DFT results

r2SCAN run on Dy1 H3 O3 (space group P63/m) finished: V/N = 12.5 Å³ per atom
HSE06 run on Br6 K1 Lu1 Rb2 (space group P21/c) finished: calculated minimum direct band gap = 5.89 eV
r2SCAN run on Rb2Te3 (space group Immm) finished: V/N = 40.4 Å³ per atom [experiment: Rb2Te3 (Pnma): volume = 40.83 Å³/atom (diffraction)]
r2SCAN+U run on Cl3 K1 Ni1 (space group Pnma) finished: net magnetization = 0.00 μ_B/atom